Simulation summary

## rhombohedral indium telluride (In2Te) in R-3m
HSE06 results
V/N: 32.1 A^3/atom

## rhombohedral Y2TeS in R3m
HSE06 results
V/N: 24.7 A^3/atom

## hexagonal intermetallic Be2Zr in P6/mmm
r2SCAN results
V/N: 13.7 A^3/atom

## CoNi5 in P4/mmm
PBEsol results
V/N: 10.4 A^3/atom

## tetragonal Li2Bi2O2SSe in P4mm
vdW-DF2 results
V/N: 18.8 A^3/atom

## hcp Au in P63/mmc
r2SCAN results
V/N: 17.6 A^3/atom
measured: volume 17.77 Å³/atom (diffraction)

## tetragonal Sr4Sb2O in I4mm, uniaxial strain ε = -1% along [001]
SevenNet-0+D3(BJ) (machine-learned potential) results
remark: doubtful
V/N: 29.6 A^3/atom

## cubic intermetallic Ni3Ga in Pm-3m
HSE06 results
remark: doubtful
V/N: 11.3 A^3/atom

## MgZn3S4 in Pm
PBEsol+D3(BJ) results
V/N: 19.9 A^3/atom

## trigonal GaAl2N2P in P3m1, uniaxial strain ε = -2.25% along [11-20]
SevenNet-l3i5 (machine-learned potential) results
V/N: 13.5 A^3/atom

## trigonal CaSnSeO6 in P312
SevenNet-l3i5 (machine-learned potential) results
V/N: 13.2 A^3/atom

## rhombohedral silver lithium sulfide (Ag3LiS2) in R-3m
PBEsol results
V/N: 23.0 A^3/atom

## trigonal AlBNP in P3m1, (0001) biaxial strain, ε = +0.75%
PBEsol results
V/N: 11.6 A^3/atom

## monoclinic SrOCl in C2/m
MACE-MPA-0+D3(BJ) (machine-learned potential) results
V/N: 20.5 A^3/atom

## orthorhombic Ga3AlAsSb3 in Pmm2, (100) biaxial strain, ε = -1.2%
SevenNet-0 (machine-learned potential) results
V/N: 27.9 A^3/atom

## La2PdSi in Amm2
HSE06 results
V/N: 26.5 A^3/atom

## rhombohedral Ga3AlP2Bi2 in R3m
r2SCAN+SOC results
V/N: 25.9 A^3/atom

## defect zinc-blende Si3P4, (110) biaxial strain, ε = +1.5%
MACE-MPA-0+D3(BJ) (machine-learned potential) results
V/N: 18.5 A^3/atom

## orthorhombic intermetallic SrCdZn2Sn in Imm2
N12 results
V/N: 23.2 A^3/atom

## WAuNi2 in I-4m2
MACE-MPA-0 (machine-learned potential) results
V/N: 13.7 A^3/atom

## chalcopyrite zinc germanium arsenide in I-42d
LDA results
V/N: 21.7 A^3/atom
measured: volume 22.40 Å³/atom (diffraction)

## trigonal LaPtSbO6 in P312
HSE06 results
V/N: 13.8 A^3/atom

## orthorhombic strontium copper silicide (SrCu2Si2) in Fmmm
PBEsol results
V/N: 16.9 A^3/atom
measured: SrCu2Si2 (I4/mmm): volume 17.64 Å³/atom (diffraction)

## cubic barium palladium oxide (BaPdO3) in Pm-3m
r2SCAN results
V/N: 13.3 A^3/atom

## CdPb3Sn2S6 in Pm, at 6 GPa
SevenNet-0 (machine-learned potential) results
V/N: 23.0 A^3/atom

## LaAgGa2Al in I-4m2
HSE06 results
V/N: 20.6 A^3/atom

## triclinic CdHgZn2Se3Te in P1
r2SCAN results
V/N: 27.1 A^3/atom

## titanium dioxide-II in Pbcn, uniaxial strain ε = +1.2% along [010]
SevenNet-0 (machine-learned potential) results
V/N: 10.5 A^3/atom
measured: unstrained TiO2 (P42/mnm): volume 10.39 Å³/atom (diffraction)

## BaAgGe in P4/nmm
PBEsol results
V/N: 26.5 A^3/atom

## ZrScV10 in C2/m
r2SCAN results
V/N: 14.8 A^3/atom

## CsCdP in P4/nmm
TM results
V/N: 28.7 A^3/atom

## Hf3NbC2N2 in P-6m2
vdW-DF-cx results
V/N: 11.7 A^3/atom